DFT results

crystal  symmetry  case  method  remark  result  experiment
La2ZrS5  Pnma  -  GGA-PBEsol  -  atomic volume 21.1 Å3/atom  volume = 21.71 Å³/atom (100 K, diffraction)
α-copper(I) azide  -  -  PBE0  of the electrons alone, at long wavelengths  refractive index n 1.76; optical anisotropy Δn 0.782  -
wolframite-type indium niobate  -  -  PBE0  -  theoretical band gap E_g 5.63 eV  -
Gd(NO3)(OH)2  P21  -  RPBE  it relaxed far from the starting structure  formation enthalpy -1.34 eV/atom  -
Fe2(SeO3)3 (ferric selenite)  P63/m  -  PBE+D3  D3 may have made this false  atomic volume 14.3 Å3/atom  volume = 14.04 Å³/atom (293 K, diffraction)
CsCdAuS2  Cmme  -  revTPSS  -  formation enthalpy -0.69 eV/atom  -
inyoite (CaB3O3(OH)5·4H2O)  -  -  revPBE  it relaxed far from the starting structure  C33 32.6 GPa; C44 9.3 GPa; C66 11.4 GPa  -
FeAl (iron monoaluminide)  Pm-3m  -  RPBE  -  G (polycrystalline average) 93.8 GPa; tensile modulus (isotropic) 228 GPa; isotropic transverse contraction ratio 0.214  Young's modulus = 263 GPa (ordered bcc)
δ-aluminium oxyhydroxide  Pmn21  -  BEEF-vdW  -  G (polycrystalline average) 117 GPa; tensile modulus (isotropic) 271 GPa; isotropic transverse contraction ratio 0.158; C11 395 GPa; C12 65.0 GPa; C13 103 GPa  shear modulus = 145.2 GPa (single crystal, Brillouin scattering)
beta-caesium sulfate  -  -  PET-MAD, harmonic, on a structure that the potential relaxed and DFT didn't  without LO-TO splitting  highest optical phonon frequency at Γ 1124 cm^-1  -
alpha-dysprosium(III) sulfide  -  r2SCAN-optimized structure  DD-RSH-CAM  4f levels left out  theoretical lowest direct bandgap 1.69 eV  band gap = 1.77 eV (orthorhombic)
rock-salt NaF  Fm-3m  -  PBE0  -  formation enthalpy -2.83 eV/atom  formation enthalpy = -136 kcal/mol (from solid metal and gaseous halogen)
zircon (ZrSiO4)  -  -  SCAN  -  theoretical band gap E_g 5.22 eV  band gap = 6.5 eV (body-centred tetragonal, approximate experimental value)
rock-salt hafnium monocarbide  -  -  HSE06+D3  -  G (polycrystalline average) 215 GPa; tensile modulus (isotropic) 506 GPa; isotropic transverse contraction ratio 0.176; C11 581 GPa; C12 101 GPa; C13 101 GPa  shear modulus = 179 GPa (ceramic, 298 K, self-bonded sintered compact), Young's modulus = 420 GPa (rocksalt, 298 K), Poisson's ratio = 0.18 (298 K), C11 = 500 GPa, C12 = 114 GPa (B1 NaCl, 298 K)
chalcopyrite copper gallium disulfide  -  -  optB86b-vdW  -  unit-cell parameter a 5.337 Å; length of lattice vector c 10.567 Å  a = 5.349, c = 10.47 Å (chalcopyrite)
Li(H2SeO3)(HSeO3) (lithium trihydrogen selenite)  Pc  -  HSE  -  atomic volume 11.5 Å3/atom  volume = 10.77 Å³/atom (diffraction)